{"compound": "KAuC2", "space_group": "P4_2/mmc, no. 131", "method": "HSE06 hybrid DFT", "theoretical smallest direct gap [eV]": 3.103}
{"compound": "Y2GaC", "space_group": "R-3m, no. 166", "method": "rMS-RPBEl", "remark": "doubtful: it includes the strain energy of another functional's geometry", "formation energy [eV/atom]": -0.43}
{"compound": "HfCu2Zn", "space_group": "P4/mmm, no. 123", "method": "DFT (PBEsol)", "remark": "doubtful", "mean Fermi velocity [10⁵ m/s]": 4.040}
{"compound": "ordered Hg0.5Cd0.5Se", "space_group": "P3m1, no. 156", "system": "cell parameters taken from HgZnSe2", "method": "r2SCAN meta-GGA", "mean distance to the nearest neighbour [Å]": 2.562, "mean distance from the Cd site to its 4 nearest neighbours [Å]": 2.558}
{"compound": "Ca4MgTe5", "space_group": "Immm, no. 71", "method": "DFT (PBEsol)", "lowest optical phonon at the zone centre (negative if imaginary) [cm⁻¹]": 51.02, "mean electronic relative permittivity": 7.243, "long-wavelength refractive index (mean over directions)": 2.691}
{"compound": "ZrIrCu", "space_group": "Cmcm, no. 63", "method": "SevenNet-0 (machine-learned potential)", "volume [Å³/atom]": 16.6}
{"compound": "Zr2GaSb3", "space_group": "P-4m2", "method": "DFT (PBEsol)", "resistivity times mean free path, ρλ (in the basal plane) [10⁻¹⁶ Ω m²]": 15.76, "resistivity times mean free path, ρλ (along c) [10⁻¹⁶ Ω m²]": 94.21, "Poisson's ratio (Hill average)": 0.216, "longitudinal speed of sound in a polycrystal [km/s]": 5.014, "transverse speed of sound in a polycrystal [km/s]": 3.017, "elastic Debye temperature [K]": 355.2}
{"compound": "dinickel boride (Ni2B)", "space_group": "I4/mcm, no. 140", "method": "CHGNet 0.3.0 (machine-learned potential)", "volume [Å³/atom]": 8.7, "experiment": "volume 8.82 Å³/atom (diffraction)"}
{"compound": "ordered SnSe0.5S0.5", "space_group": "Pmc2_1, no. 26", "method": "r2SCAN+rVV10", "density [g/cm³]": 5.573, "mean distance to the nearest neighbour [Å]": 2.662, "lattice constant a [Å]": 4.036, "lattice constant b [Å]": 4.533, "lattice constant c [Å]": 11.35, "mean distance from the Sn site to its 3 nearest neighbours [Å]": 2.703}
{"compound": "Ca3Zn3Bi2SbH3", "space_group": "R3, no. 146", "method": "r2SCAN meta-GGA", "hole mass (harmonic mean over directions) [m_e]": 0.135, "highest zone-centre vibration of the computed cell [cm⁻¹]": 1385, "energy of mixing from CaZnSbH and CaZnBiH in the P3m1 structure [meV/atom]": 0.854}
{"compound": "CdHe2HfF6", "space_group": "Fm-3m, no. 225", "method": "r2SCAN meta-GGA", "static dielectric constant": 5.7}
{"compound": "Mg2Hg4SeS5", "space_group": "Cm, no. 8", "method": "HSE06 hybrid DFT", "volume [Å³/atom]": 25.4}
{"compound": "V2NSb", "space_group": "P6_3/mmc, no. 194", "method": "r2SCAN meta-GGA", "density of states within about 0.2 eV of the Fermi level [states/eV per atom]": 1.046}
{"compound": "barium disulfide (BaS2)", "space_group": "I4/mmm, no. 139", "method": "r2SCAN+D3(BJ)", "hole mass (harmonic mean over directions) [m_e]": 0.984}
{"compound": "AcSCl", "space_group": "F-43m, no. 216", "system": "biaxial ε∥ = +1%, (111) plane", "method": "BEEF-vdW", "remark": "without LO-TO splitting", "highest zone-center phonon frequency [cm-1]": 213}
{"compound": "Cr7Ge", "space_group": "Pm-3, no. 200", "system": "biaxial ε∥ = +1%, (001) plane", "method": "HSE06 hybrid DFT", "volume [Å³/atom]": 11.6}
{"compound": "OsSi4P4", "space_group": "P1", "system": "+3% uniaxial strain along [010]", "method": "DFT (PBEsol)", "energy relative to the unstrained cell [meV/atom]": 9.631, "uniaxial stress, positive in tension [GPa]": 6.165}
{"compound": "HfTiGe", "space_group": "Ima2, no. 46", "method": "PET-OMat-S (machine-learned potential)", "formation energy [eV/atom]": -0.58}
{"compound": "K2AgIrCl6", "space_group": "P-3m1", "method": "DFT-LDA", "theoretical band gap [eV]": 1.74}
{"compound": "RhPt5", "space_group": "C2/m, no. 12", "system": "+1.2% axial strain in the [100] direction", "method": "DFT (PBEsol)", "remark": "without LO-TO splitting", "highest zone-center phonon frequency [cm-1]": 211}
{"compound": "TiPtCuAl", "space_group": "F-43m, no. 216", "method": "MACE-MPA-0 (machine-learned potential)", "shear modulus (Hill average) [GPa]": 36.87, "Young's modulus (Hill average) [GPa]": 102.9, "elastic constant C11 [GPa]": 171.7, "elastic constant C12 [GPa]": 160.1, "elastic constant C44 [GPa]": 96.85, "Poisson's ratio (Hill average)": 0.395}
{"compound": "GaBAsSb", "space_group": "Pmm2, no. 25", "system": "at a pressure of 1.5 GPa", "method": "TPSS", "density of states within about 0.2 eV of the Fermi level [states/eV per atom]": 0.045}
{"compound": "NiAu7", "space_group": "Fm-3m, no. 225", "method": "DFT-LDA", "volume [Å³/atom]": 15.9}
{"compound": "Ti4Pt4Pb3Si", "space_group": "Pmm2, no. 25", "method": "PET-OMat-S (machine-learned potential)", "lowest optical phonon at the zone centre (negative if imaginary) [cm⁻¹]": 59.43, "mean lattice thermal conductivity at 300 K [W/(m K)]": 8.791, "mean lattice thermal conductivity at 300 K with a single isotope of each element [W/(m K)]": 8.841}
{"compound": "Ga2AlN2As", "space_group": "P3m1, no. 156", "system": "at a pressure of 6 GPa", "method": "PET-MAD-S 1.6 (machine-learned potential)", "lowest optical phonon at the zone centre (negative if imaginary) [cm⁻¹]": 44.29}
{"compound": "ordered Al0.8In0.2P0.8Sb0.2", "space_group": "I-4, no. 82", "method": "PET-MAD-S 1.6 (machine-learned potential)", "volume [Å³/atom]": 23.1}
{"compound": "Mg2Ni3Si", "space_group": "R-3m", "method": "r2SCAN+rVV10", "volume [Å³/atom]": 12.8}
{"compound": "ordered Mg0.5Zn0.5GeAs2", "space_group": "Pc, no. 7", "method": "DFT (PBEsol)", "volume [Å³/atom]": 23.5}
{"compound": "ordered Zn0.2Cd0.8Se0.2Te0.8", "space_group": "Imm2, no. 44", "method": "AM05", "hole mass (harmonic mean over directions) [m_e]": 0.169}
{"compound": "delafossite LaCuO2", "space_group": "R-3m", "system": "+2.4% biaxial strain in the (0001) plane", "method": "rev-vdW-DF2", "energy relative to the unstrained cell [meV/atom]": 10.46, "mean in-plane stress, positive in tension [GPa]": 3.698}
{"compound": "Ti3HfC3N", "space_group": "Amm2", "system": "on the lattice of Ti3NbC3N", "method": "r2SCAN meta-GGA", "density of states within about 0.2 eV of the Fermi level [states/eV per atom]": 0.206}
{"compound": "Zr2Si", "space_group": "I4/mcm", "method": "r2SCAN+SOC", "theoretical band gap [eV]": 0.00, "experiment": "band gap 0 eV (tetragonal, metallic, no gap)"}